According to HSE06, PtNi5 [#187] (in the CoNi5 lattice) has a magnetic moment per atom of 0.76 Bohr magnetons per atom.

At the r2SCAN level, NaZn2AlS4 [#121] shows a calculated minimum direct band gap of 2.993 eV.

According to r2SCAN, HfPt2Si2 [#139] has a crystallographic density D_x of 13.05 g/cc, an avg. NN distance r_NN of 2.471 Å, a cell length a of 3.981 Å, a c lattice constant of 10.03 Å and a mean Pt-site bond distance (CN = 4) of 2.428 Å.

According to MACE-MPA-0 (machine-learned potential), Sc3Pt2In [P4/mmm] has a formation energy per atom of -0.97 eV atom⁻¹.

According to r2SCAN+D4, SrCuO6I [#149] (+0.75% [1-100] uniaxial strain) has a magnetic moment per atom of 0.22 Bohr magnetons per atom.

At the r2SCAN level, VPtGa2 [#123] shows a crystallographic density D_x of 11.17 g/cc, an avg. NN distance r_NN of 2.713 Å, a cell length a of 2.754 Å, a c lattice constant of 7.555 Å and a mean Pt-site bond distance (CN = 12) of 2.728 Å.

At the LDA level, NbCu3 [I4/mmm] (remark: without LO-TO splitting) shows a maximum zone-center phonon frequency (no LO-TO splitting) of 246 cm-1.

At the r2SCAN level, Sr2OI2 [Ibam] (+2% biaxial strain in the (100) plane) shows a mean atomic volume of 32.4 Å³ per atom. When unstrained Sr2OI2 (Ibam) is measured, the volume is 31.09 Å³/atom (173 K, diffraction).

At the vdW-DF-C09 level, InGa2Al2P5 [I-4m2] shows a hole effective mass m_h* harmonically averaged over directions of 0.267 m_0.

According to r2SCAN, YScIn2N4 [P2/m] (-1.2% biaxial strain in the (001) plane) has an energy relative to the unstrained structure of 5.124 meV per atom and an average of the two in-plane principal stresses (tension taken as positive) of -5.148 GPa.

According to r2SCAN, NiPd3Si8 [#221] has a formation energy per atom of -0.19 eV atom⁻¹.

According to rev-vdW-DF2, CuCoP [#216] has a mean atomic volume of 12.3 Å³ per atom.

According to r2SCAN, Hf3CO2 [#71] (biaxial ε_∥ = -1%, (001) plane) has a calculated band gap E_g of 0.00 eV.

At the PBEsol level, NaCl2F [#123] shows a lowest Γ-point phonon frequency excluding acoustic modes (imaginary reported as negative) of 64.61 cm-1, a direction-averaged optical dielectric constant of 3.096, a direction-averaged n(0) of 1.760 and a Δn (n_e − n_o) of 0.717.

At the HSE12s level, anti-CdCl2-type diyttrium carbide (biaxial ε_∥ = -1.6%, (0001) plane) (remark: without LO-TO splitting) shows a maximum zone-center phonon frequency (no LO-TO splitting) of 424 cm-1.

According to r2SCAN, BaAuP [#194] has a calculated band gap E_g of 0.00 eV.

At the HSE06 level, Ga2AlN2P [Imm2] (+1.5% biaxial strain in the (100) plane) shows a longest Ga–neighbour distance in the first coordination sphere of 2.026 Å and a strain along the (100) plane normal of -0.751 %.

At the r2SCAN+D3(BJ) level, SbO [#164] shows a calculated band gap E_g of 0.00 eV.

At the PBEsol level, Nb2V2Au3 [#156] (remark: not the ground state) shows a calculated band gap E_g of 0.00 eV.

According to PBEsol, MgPbCdSnTe4 [#10] (remark: without LO-TO splitting) has a maximum zone-center phonon frequency (no LO-TO splitting) of 179 cm-1.

According to HSE06, Au3CuAg2 [C2/m] (+3% uniaxial strain along [010]) has a calculated band gap E_g of 0.00 eV.

According to HISS, In4AlN5 [#160] has a calculated minimum direct band gap of 1.769 eV and a hole effective mass m_h* harmonically averaged over directions of 0.393 m_0.

According to LDA+U, CoFBr [#11] has a maximum spin magnetic moment on a single atom of 2.615 Bohr magnetons.

According to r2SCAN, NaAl2S3I [Cm] has a total (electronic + ionic) dielectric constant of 6.6.